tetragonal WTaGe2Si2 (P4mm, #99); r2SCAN (remark: without LO-TO splitting); highest Γ-point phonon frequency: 360 cm-1
Na3As-type Na3P; PBEsol (remark: without LO-TO splitting); highest Γ-point phonon frequency: 234 cm-1
tetragonal K2MgI4 (I4/mmm, #139); PBE (remark: without LO-TO splitting); highest Γ-point phonon frequency: 183 cm-1
alpha-NaCoO2, at p = 10 GPa; PBEsol (remark: without LO-TO splitting); highest Γ-point phonon frequency: 611 cm-1; vs expt.: NaCoO2 (R-3m) at ambient pressure: highest zone-centre phonon 586 cm⁻¹ (powder, Raman scattering)
cubic CaSiF6 (Fm-3m, #225); vdW-DF-C09 (remark: without LO-TO splitting); highest Γ-point phonon frequency: 737 cm-1
tetragonal TiTaWAl5 (P4/mmm, #123); PET-OMAD-S (machine-learned potential) (remark: without LO-TO splitting); highest Γ-point phonon frequency: 333 cm-1
Zr2HfC (P63/mmc); r2SCAN (remark: without LO-TO splitting); highest Γ-point phonon frequency: 534 cm-1
hexagonal InGaO3 (P63/mmc), +1.6% uniaxial strain along [0001]; PBE+D3(BJ) (remark: without LO-TO splitting); highest Γ-point phonon frequency: 624 cm-1
GaAl2P3 (I-4m2); PBEsol (remark: without LO-TO splitting); highest Γ-point phonon frequency: 448 cm-1
RuRhAgCu (F-43m); PBEsol (remark: without LO-TO splitting); highest Γ-point phonon frequency: 240 cm-1
cubic NiH (Fm-3m, #225); PBE (remark: without LO-TO splitting); highest Γ-point phonon frequency: 525 cm-1
AlB2-type ScB2, at p = 10 GPa; PBEsol (remark: without LO-TO splitting); highest Γ-point phonon frequency: 822 cm-1
B2 YIr (Pm-3m, #221); PBEsol (remark: without LO-TO splitting); highest Γ-point phonon frequency: 150 cm-1
zincblende InP (F-43m, #216); LDA (remark: without LO-TO splitting); highest Γ-point phonon frequency: 303 cm-1; vs expt.: highest zone-centre phonon 308.2 cm⁻¹ (zincblende, 4.2 K, quoted from earlier work)
trigonal TaVC (P3m1, #156); PET-OMat-S (machine-learned potential) (remark: without LO-TO splitting); highest Γ-point phonon frequency: 628 cm-1
tetragonal HfTaC2 (P4/nmm, #129); r2SCAN (remark: without LO-TO splitting); highest Γ-point phonon frequency: 618 cm-1
trigonal TaNbC (P3m1, #156); PET-OMAD-S (machine-learned potential) (remark: without LO-TO splitting); highest Γ-point phonon frequency: 647 cm-1
CaC2-I (I4/mmm); PBEsol (remark: without LO-TO splitting); highest Γ-point phonon frequency: 1862 cm-1; vs expt.: highest zone-centre phonon 1858 cm⁻¹ (Raman)
trigonal MoHfC2 (P-3m1, #164); PET-OMAD-S (machine-learned potential) (remark: without LO-TO splitting); highest Γ-point phonon frequency: 656 cm-1
B1 HfC; r2SCAN (remark: without LO-TO splitting); highest Γ-point phonon frequency: 419 cm-1
CuInS2 (R-3m); PBEsol (remark: without LO-TO splitting); highest Γ-point phonon frequency: 428 cm-1; vs expt.: CuInS2 (I-42d): highest zone-centre phonon 328 cm⁻¹ (infrared spectroscopy)
alpha-GeTe, at p = 4.5 GPa; PET-OMAD-S (machine-learned potential) (remark: doubtful; without LO-TO splitting); highest Γ-point phonon frequency: 28 cm-1; vs expt.: GeTe (rhombohedral ferroelectric, R3m) at ambient pressure: highest zone-centre phonon 127 cm⁻¹ (Raman scattering)
Heusler YCu2In (Fm-3m); PBEsol (remark: without LO-TO splitting); highest Γ-point phonon frequency: 192 cm-1
cubic TiCuAl (F-43m, #216); SevenNet-0 (machine-learned potential) (remark: without LO-TO splitting); highest Γ-point phonon frequency: 274 cm-1